First-principles data

According to PBEsol, Fe3PdNi12 [P4/mmm, #123] (+4.5% shear deformation between [001] and [110]) has a DOS near EF (about ±0.4 eV) of 1.000 states/eV per atom, a spin polarization ratio near the Fermi energy of -53.13 %, a maximum local spin moment of 2.831 μB, a strain energy per atom of 9.799 meV per atom and a stress in shear of 6.380 GPa.
According to PBEsol+DMFT, Gd2Mn2O7 [C2/m] has a long-time d-shell moment in the paramagnet (maximum over sites) of 2.790 μB and a highest instantaneous on-site magnetic moment of the d electrons of 3.080 μB.
According to SevenNet-l3i5+D3(BJ) (machine-learned potential), K2Ag2TiSe4 [C222, #21] (remark: without LO-TO splitting) has a top zone-centre optical mode of 301 cm⁻¹.
According to r2SCAN+D3(BJ), 6R-tantalum diselenide (at 1.5 gigapascals) has a DOS near EF (about ±0.2 eV) of 0.574 states/eV per atom.
According to r²SCAN, CoAu5In2Bi2 [P3m1] (at 0.5 GPa) (remark: doubtful) has a DOS near EF (about ±0.2 eV) of 0.420 states/eV per atom.
According to r2SCAN-L, Hf3Mn3Ru4Ir2 [P4/mmm] (remark: doubtful: it includes the strain energy of another functional's geometry) has a formation energy per atom of -0.55 eV per atom.
At the HISS+SOC level, Ag3BiO4 [P1] (remark: doubtful: it includes the strain energy of another functional's geometry) shows an energy relative to the I-42m ordering of 71.43 meV per atom.
At the HSE06 level, CsK2MnSe4 [I-42m] shows a maximum local spin moment of 3.126 μB.
At the PBEsol level, pentavanadium octasulfide [C2/m, #12] ((100) biaxial strain, ε = +1.5%) shows a DOS near EF (about ±0.4 eV) of 0.708 states/eV per atom, a spin polarization ratio near the Fermi energy of 17.97 %, a maximum local spin moment of 1.406 μB, a strain energy per atom of 3.911 meV per atom and a direction-averaged in-plane stress σip (positive for tension) of 2.826 GPa. As measured, unstrained V5S8 (C2/m) has an ordered moment of 1.5 μB (for V, neutron diffraction).
At the PET-OMat-S (machine-learned potential) level, Ta3W6Mo2 [C2/m] shows a GH of 99.94 GPa, a Young's modulus E in the Hill approximation of 265.5 GPa, a νH of 0.328, a longitudinal sound velocity vl (polycrystalline) of 4.833 km/s, a S-wave velocity of the polycrystalline material of 2.443 km/s and a Debye temperature derived from elastic moduli of 319.9 K.
At the WC level, ZrTaNb [P3m1, #156] (biaxially strained by -3.6% in the (0001) plane, cell otherwise fixed) shows a spectral reflectance at 589 nm of 62.26 %, a refractive index at 589 nm of 2.176, an imaginary part of the refractive index at 589 nm of 3.603, a refractive index at 193 nm of 1.022 and an imaginary part of the refractive index at 193 nm of 2.914.
According to PBEsol, ScNbRuIn [P4mm, #99] has a computed bandgap of 0.00 eV.
According to HSE06+D3, C4H11NO2S [Pmn21, #31] has a CBM effective mass of 1.02 m₀.
At the AM05 level, C15 PuNi2 [Fd-3m, #227] (remark: doubtful: the run may have ended in a false, metastable or unconverged electronic or spin state) shows a net magnetization of 0.00 μB per atom.
According to rVV10, C10H6S2 [P-1, #2] has a frequency of the lowest Γ-point optical mode (negative values denote imaginary frequencies) of 35.31 cm⁻¹.
According to r2SCAN+D3(BJ), In2S2Se [R-3m] (on the lattice of Sb2S2Se) has a GH of 14.74 GPa, a Young's modulus E in the Hill approximation of 35.71 GPa, an elastic constant C11 of 98.42 GPa, an elastic constant C12 of 32.79 GPa and an elastic constant C13 of 3.07 GPa.
According to r2SCAN+D4, C7H4Cl2O [P21, #4] ((001) biaxial strain, ε = +1.5%) has a CBM effective mass of 3.89 m₀.
At the PET-MAD-S 1.6 (machine-learned potential) level, Ta4VB6 [Cmmm, #65] shows a mean atomic volume of 10.3 Å³ per atom.
According to LDA, alpha-tin monoxide [P4/nmm, #129] (uniaxial strain ∥ [110]: -2.4%) has a mean atomic volume of 16.4 Å³ per atom. Experimentally, unstrained SnO (P4/nmm) has a volume of 17.48 Å³/atom (diffraction).
At the HSE06 level, Cu4Ge2Se3S3 [Pm, #6] shows a DOS near EF (about ±0.4 eV) of 0.441 states/eV per atom.
At the PBEsol level, Mg4La2PtLi [Amm2] shows a frequency of the lowest Γ-point optical mode (negative values denote imaginary frequencies) of 66.08 cm⁻¹.
At the PBEsol level, Li14P2N6O3 [P-3, #147] ((0001) biaxial strain, ε = -1.2%) shows a mean atomic volume of 8.6 Å³ per atom.
According to HSE06, RuCo6Ag3 [P3m1, #156] (uniaxially strained by +3.6% along [1-100], zero transverse strain) has a net magnetization of 1.45 μB per atom.
According to PBEsol+U, a sheet of zinc chloride (both in-plane lattice constants changed by +1.5%) has a frequency of the lowest Γ-point optical mode (negative values denote imaginary frequencies) of 127.6 cm⁻¹.